Computed values

α-MnSO4
functional: r2SCAN meta-GGA
cell volume per atom: 12 Å3/atom
lab value: volume 12.09 Å³/atom (diffraction)

β-Mo2N
functional: MS2
B_0: 325 GPa
lab value: Mo2N (phase not stated): bulk modulus 301 GPa

inverse spinel Fe2TiO4 (space group Imma)
functional: rVV10
E_form: -2.0 eV per atom
lab value: Fe2TiO4 (ulvöspinel, Fd-3m): formation enthalpy -1493.8 kJ/mol (298.15 K)

Ba3Ho2P4S16 (space group Pbcn), based on the r2SCAN crystal structure
functional: HSE06 hybrid DFT
remark: 4f levels left out
theoretical band gap: 3.4 eV

perovskite KMgF3 (space group Pm-3m), on the r2SCAN structure
functional: r2SCAN with independent particles and G0W0's gap, at 589 nm
RI: 1.37
refractive index anisotropy (Δn): 0.000
lab value: refractive index 1.392 (at 589 nm)

B1 LiBr
functional: DFT-LDA
C33: 62.0 GPa
C44: 22.1 GPa
C66: 22.1 GPa
lab value: C44 18.85 GPa (NaCl type, single crystal, 300 K, adiabatic)

BaDy2CuO5 (space group Pnma)
functional: r2SCAN+D4
remark: 4f moments left out
spin magnetic moment of Cu: 0.63 Bohr magnetons

rock-salt EuTe
functional: optB86b-vdW
B_0: 38 GPa
lab value: bulk modulus 40 GPa